HSE06 hybrid DFT predicts that Ag2ICl (P4/mmm) has a computed E_g of 1.7 eV. DFT (PBEsol) gives Al2B3As3Sb2 (Imm2) a computed E_g of 0.0 eV. HSE06 hybrid DFT predicts that LaYSnSe (R3m) has a computed E_g of 0.0 eV. HSE12s predicts that LaZrGe (Fmmm) has a computed E_g of 0.0 eV. GW (G0W0 from HSE06) predicts that KLa2NbO6 (C2/m) (+3% biaxial strain in the (010) plane, other dimensions held) has a computed E_g of 5.8 eV. HSEsol gives VGe2 (I4/mmm) a computed E_g of 0.0 eV. r2SCAN meta-GGA predicts that half-Heusler NbIrSn has a computed E_g of 0.9 eV. r2SCAN meta-GGA gives B1 NaF (-1.5% biaxial strain in the (111) plane) a computed E_g of 7.5 eV. Experimentally, unstrained NaF (Fm-3m) has a band gap of 11.5 eV (approximate). mTASK gives CaBi2O6 (P-31m) (on the lattice of SrBi2O6) a computed E_g of 2.4 eV. HSE06 hybrid DFT predicts that CaAg2Sn (P4/mmm) has a computed E_g of 0.0 eV. TASK gives RbMgCsF4 (I4mm) (on the lattice of RbMgTlF4) a computed E_g of 9.5 eV. HSEsol predicts that La6MoO12 (R-3) (-0.75% biaxial strain in the (10-10) plane) has a computed E_g of 3.7 eV. HSE06 hybrid DFT gives Nb3MoRu2 (Cmmm) (+1.5% biaxial strain in the (001) plane) a computed E_g of 0.0 eV. DFT (PBEsol) predicts that BaZnGa2Al (I-4m2) (+2% uniaxial strain along [001]) has a computed E_g of 0.0 eV. DFT (PBEsol) gives chalcopyrite ZnGeAs2 (I-42d) a computed E_g of 0.2 eV. In the lab, it shows a band gap of 1.15 eV. SOGGA11-X predicts that wurtzite SiC (+0.5% uniaxial strain along [11-20]) has a computed E_g of 5.1 eV. Experimentally, unstrained SiC (2H, P63mc) has a band gap of 3.2 eV. DFT-LDA predicts that NaYS2 (R3m) has a computed E_g of 2.2 eV. As measured, NaYS2 (R-3m) has a band gap of 4.01 eV (doped, band edge in photoluminescence excitation). M05-2X predicts that BaSrAg2P2 (P-3m1) (-1.2% biaxial strain in the (0001) plane) has a computed E_g of 2.6 eV. PBEsol+DMFT predicts that K2TlVSe4 (I-42m) (+2% uniaxial strain along [001]) has a computed E_g of 1.3 eV. HSE06 hybrid DFT gives Ga4CO4 (I-4) (+0.5% uniaxial strain along [110]) a computed E_g of 3.5 eV. rMS-RPBEl predicts that TiRuNiAl (F-43m) has a computed E_g of 0.0 eV. rev-vdW-DF2 predicts that Sr3ZnMg3Si2 (P-62m) (on the lattice of Sr3ZnAl3Si2) has a computed E_g of 0.0 eV. HSE06 hybrid DFT predicts that LaYFe2Ge2Si4 (Amm2) (on the lattice of LaYRu2Ge2Si4) has a computed E_g of 0.0 eV. rVV10 predicts that Nb3VNi8 (Immm) has a computed E_g of 0.0 eV.